{"compound": "α-Rb₂Te", "space_group": "Pnma", "method": "HSE06 hybrid DFT", "calculated minimum direct band gap [eV]": 2.60}
{"compound": "RbZnBr3", "space_group": "Pm-3m", "method": "HSE06 hybrid DFT", "calculated minimum direct band gap [eV]": 1.93}
{"compound": "NaFeO2", "space_group": "C2/c", "method": "r²SCAN+U", "calculated minimum direct band gap [eV]": 2.20}
{"compound": "NaLiAl₂Te₄", "space_group": "I4̄", "method": "HSEsol", "calculated minimum direct band gap [eV]": 3.15, "D_calc [g/cm^3]": 3.92, "energy relative to competing phases [meV atom⁻¹]": 21}
{"compound": "KNaLaNbO₅", "space_group": "P4/nmm", "method": "r²SCAN+rVV10", "calculated minimum direct band gap [eV]": 4.06}
{"compound": "alpha-BaCu₂Se₂", "method": "HSE06 hybrid DFT", "calculated minimum direct band gap [eV]": 1.69, "measured": "band gap 1.63 eV (diffuse reflectance)"}
{"compound": "Sr2AgO2I", "space_group": "R-3m", "method": "HSE06 hybrid DFT", "calculated minimum direct band gap [eV]": 3.86}
{"compound": "ZrSeS", "space_group": "P3̄m1", "method": "HSE06 hybrid DFT", "calculated minimum direct band gap [eV]": 2.01}
{"compound": "CuZrF6", "space_group": "I4/mmm", "method": "r2SCAN meta-GGA", "calculated minimum direct band gap [eV]": 1.22}
{"compound": "La4O4Se3", "space_group": "Amm2", "method": "HSE06 hybrid DFT", "calculated minimum direct band gap [eV]": 2.27, "D_calc [g/cm^3]": 6.14, "energy relative to competing phases [meV atom⁻¹]": -34, "measured": "band gap 1.89 eV (diffuse reflectance), density 6.18 g/cm³ (X-ray density)"}
{"compound": "Na₂O₂", "space_group": "P6̄2m", "method": "HSE06 hybrid DFT", "calculated minimum direct band gap [eV]": 4.43, "D_calc [g/cm^3]": 2.63, "energy relative to competing phases [meV atom⁻¹]": -78, "measured": "density 2.55 g/cm³ (293 K)"}
{"compound": "AgCo2SeCl3", "space_group": "R-3m", "method": "r2SCAN meta-GGA", "calculated minimum direct band gap [eV]": 0.38}